DFT results

[DFT (r2SCAN)] Ta3RuV2N6 [P-6]: average volume per atom = 11 Å³ per atom
[TM] O4SnZr [I-4m2]: average volume per atom = 14 Å³ per atom
[AM05] AlGaIn2Se4 [C2] (remark: doubtful: it relaxed to a cell whose proportions differ from the given one's by over 8%): average volume per atom = 32 Å³ per atom
[WC] Cs2H9Mg3Rb [R-3m], uniaxially strained by -3% along [11-20]: average volume per atom = 16 Å³ per atom
[PET-MAD-S 1.6 (machine-learned potential)] GeZn2Zr [P4/mmm]: average volume per atom = 16 Å³ per atom
[DFT (r2SCAN)] F6HfNa2 [P-62m]: average volume per atom = 11 Å³ per atom
[PET-OMAD-S (machine-learned potential)] Cd6SSe5 [C2/m]: average volume per atom = 22 Å³ per atom
[r2SCAN+D3(BJ)] In4AuSb5 [I-4]: average volume per atom = 33 Å³ per atom
[hybrid DFT (HSE06)] La3OY [Pm-3m], P = 0.5 GPa: average volume per atom = 28 Å³ per atom
[hybrid DFT (HSE06)] Ag4Sb2Sr [R-3m]: average volume per atom = 24 Å³ per atom; vs experimental value: volume 23.19 Å³/atom (295 K, diffraction)
[PET-OMAD-S (machine-learned potential)] trigonal BaSi2, P = 2 GPa: average volume per atom = 24 Å³ per atom; vs experimental value: BaSi2 (P-3m1) at ambient pressure: volume 25.20 Å³/atom (diffraction)
[PET-MAD-S 1.6 (machine-learned potential)] Br8CaSr3 [I4/mmm], uniaxially strained by +1.5% along [001]: average volume per atom = 33 Å³ per atom
[r2SCAN+rVV10] Se2Te [C2/m]: average volume per atom = 28 Å³ per atom
[r2SCAN+D4] anticotunnite Li2O, uniaxially strained by -0.5% along [010]: average volume per atom = 7 Å³ per atom; vs experimental value: unstrained Li2O (Fm-3m): volume 8.22 Å³/atom (diffraction)
[DFT (r2SCAN)] Ge2Hf [Cmcm]: average volume per atom = 18 Å³ per atom; vs experimental value: volume 18.03 Å³/atom (diffraction)
[SOGGA] SbSc2Te [R-3m]: average volume per atom = 24 Å³ per atom
[DFT (r2SCAN)] As3HgMgPSn2 [P1]: average volume per atom = 27 Å³ per atom
[DFT-PBEsol] B4HfTi [P6/mmm], periodic 2/2 multilayer: average volume per atom = 9 Å³ per atom
[DFT-PBEsol] CdHgS2 [C2], -1.2% biaxial strain in the (010) plane: average volume per atom = 22 Å³ per atom
[GFN1-xTB (tight binding)] AlAs2Ga4P3 [R3m], -1.5% biaxial strain parallel to (10-10): average volume per atom = 22 Å³ per atom
[hybrid DFT (HSE06)] CaLiSr [P4/nmm]: average volume per atom = 42 Å³ per atom
[rigid-ion Morse (force field)] BaCu4O4Sr [I-4m2] (remark: doubtful: it relaxed to a cell whose proportions differ from the given one's by over 8%): average volume per atom = 15 Å³ per atom
[hybrid DFT (HSE06)] CNZr4 [Cmmm]: average volume per atom = 16 Å³ per atom
[optB88-vdW] In4NAs3 [R3m], -0.8% biaxial strain in the (0001) plane: average volume per atom = 26 Å³ per atom
[DFT-PBEsol] Pd3SeTe [R3]: average volume per atom = 19 Å³ per atom
[HISS+SOC] stannite Cu2HgSiTe4, +3% biaxial strain parallel to (110): average volume per atom = 29 Å³ per atom
[DFT-PBEsol] Al2InN6Sc2Y [Cm]: average volume per atom = 11 Å³ per atom
[HISS] AlZn2 [Cmmm]: average volume per atom = 16 Å³ per atom
[r2SCAN+SOC] AlMoN2Ti2 [Imm2], P = 16 GPa: average volume per atom = 11 Å³ per atom
[DFT-PBEsol] Co4GaAlSn2 [Pmmm]: average volume per atom = 13 Å³ per atom
[hybrid DFT (HSE06)] AgBaGaPd [R3m]: average volume per atom = 25 Å³ per atom
[DFT-PBEsol] AgAuO4Sr2 [C2/m], -0.5% biaxial strain parallel to (100): average volume per atom = 15 Å³ per atom